When Ag5Sb (space group Pmmn) is calculated with DFT-r2SCAN, the volume is 18.6 Å³/atom.

We ran r²SCAN+U on vanadyl molybdate (space group C2/m) and found that its volume is 13.2 Å³/atom. When VMoO5 (P4/n) is measured, the volume is 13.30 Å³/atom (diffraction).

We ran DFT-r2SCAN on Ba3PbS6Zr (space group R-3c) and found that its volume is 28.0 Å³/atom.

When Ag2Ga2Se3Te (space group C2) is calculated with r²SCAN+rVV10, the volume is 25.8 Å³/atom.

We ran DFT-r2SCAN on Fe6NiO24RhSr8 (space group P4/mmm) and found that its volume is 11.3 Å³/atom.

We ran DFT-HSE06 on magnesium arsenate (space group P4332) and found that its volume is 10.8 Å³/atom.

We ran r²SCAN+rVV10 on lutetium oxyselenide (space group P63/mmc) and found that its volume is 16.0 Å³/atom.

We ran r²SCAN+rVV10 on InPt2Rb2 (space group Immm) and found that its volume is 27.8 Å³/atom.

When BaYAgTe3 (space group Cmcm) is calculated with DFT-r2SCAN, the volume is 32.9 Å³/atom. In experiments on it, the volume is 31.42 Å³/atom (diffraction).

We ran DFT-r2SCAN on C10Ga3HgSnTa14 (space group P3m1) and found that its volume is 13.4 Å³/atom.

We ran r²SCANh on Ba24F24N7Rh (space group Cm) and found that its volume is 23.1 Å³/atom.

We ran r²SCAN+rVV10 on Ba3In3S16Sc8 (space group R-3m) and found that its volume is 23.9 Å³/atom.

We ran DFT-r2SCAN on Ba2HfS5 (space group P-1) and found that its volume is 26.9 Å³/atom.

When Si5Ta8 (space group C2/c) is calculated with DFT-PBEsol, the volume is 15.6 Å³/atom.

We ran DFT-r2SCAN on NbNi (space group R-3m) and found that its volume is 14.0 Å³/atom.

We ran DFT-r2SCAN on ScB3O6 (space group P63/m) and found that its volume is 12.9 Å³/atom.